- α-PbO2 [Pbcn], +2% biaxial strain in the (100) plane, other dimensions held: HSE06 (remark: doubtful: the step to a band edge, which was taken from another method's bands, may not hold here) calculated energy band gap 0.00 eV; vs measured: unstrained PbO2 (β, P42/mnm): optical gap 1.7 eV
- AuMo2O8Sb [P2]: HSE06@PBE calculated energy band gap 1.82 eV
- ordered WGe0.5Si1.5 [Cmmm]: LDA calculated energy band gap 0.00 eV
- ordered W0.25Mo0.75 [Pmma]: revPBE calculated energy band gap 0.00 eV
- BeCdSSe [R3m]: PBEsol calculated energy band gap 1.86 eV
- GeMgO6SiZn [R3]: PBE calculated energy band gap 3.37 eV
- beta-silicon nitride, starting from the P63 structure: GFN1-xTB (tight binding) calculated energy band gap 4.86 eV; vs measured: Si3N4 (amorphous): band gap 5.0 eV (stoichiometric)
- AlBN2 [R3m]: PBE calculated energy band gap 3.18 eV
- GeSiW [I4mm], (001)-plane biaxial strain: +1.5%: PBEsol calculated energy band gap 0.00 eV
- Bi2GdY [R-3m], at the lattice parameters of GdYSb2: r2SCAN calculated energy band gap 0.00 eV
- N2PtTi [R-3m]: rSCAN calculated energy band gap 0.00 eV
- orthorhombic LaScO3 [Pnma], +2% biaxial strain in the (001) plane, other dimensions held: HSEsol calculated energy band gap 5.77 eV; vs measured: unstrained LaScO3 (Pnma): band gap 6.0 eV (onset of optical conductivity)